Computed values

With MACE-MPA-0 (machine-learned potential), we obtain for Ca2ScNbO6 in P4/mmm (remark: without LO-TO splitting) an ω_max(Γ) of 800 1/cm.

With PET-OMat-S (machine-learned potential), we obtain for rhombohedral CdHfBi2 in R-3m (remark: without LO-TO splitting) an ω_max(Γ) of 138 1/cm.

Calculations on trigonal SnGe3 in P-3m1 ((0001)-plane biaxial strain: +4.5%) with PBEsol (remark: without LO-TO splitting) yield an ω_max(Γ) of 253 1/cm.

With MACE-MPA-0 (machine-learned potential), we obtain for cubic NiNbMo2 in Fm-3m (remark: without LO-TO splitting) an ω_max(Γ) of 184 1/cm.

Calculations on anatase-type ZrO2 in I41/amd with PBE (remark: without LO-TO splitting) yield an ω_max(Γ) of 596 1/cm. In the lab, ZrO2 (monoclinic, P21/c) shows a highest zone-centre phonon of 753 cm⁻¹ (powder, Raman spectroscopy).

With PBEsol, we obtain for sphalerite (ZnS) ((001)-plane biaxial strain: +1%) (remark: without LO-TO splitting) an ω_max(Γ) of 277 1/cm. Measurements on unstrained ZnS (F-43m) find a highest zone-centre phonon of 278 cm⁻¹ (at 16 K, by Raman scattering).

Calculations on zinc-blende AlP in F-43m (+2.4% biaxial strain in the (110) plane, other dimensions held) with PBE (remark: without LO-TO splitting) yield an ω_max(Γ) of 408 1/cm. When unstrained AlP (sphalerite, F-43m) is measured, the zone-centre TO phonon is 439 cm⁻¹ (298 K).

With MACE-MPA-0+D3(BJ) (machine-learned potential), we obtain for hexagonal CdS (remark: without LO-TO splitting) an ω_max(Γ) of 289 1/cm. Experiment gives CdS (F-43m) a highest zone-centre phonon of 246 cm⁻¹ (film, 4.1 nm, 100 K, in situ resonant Raman).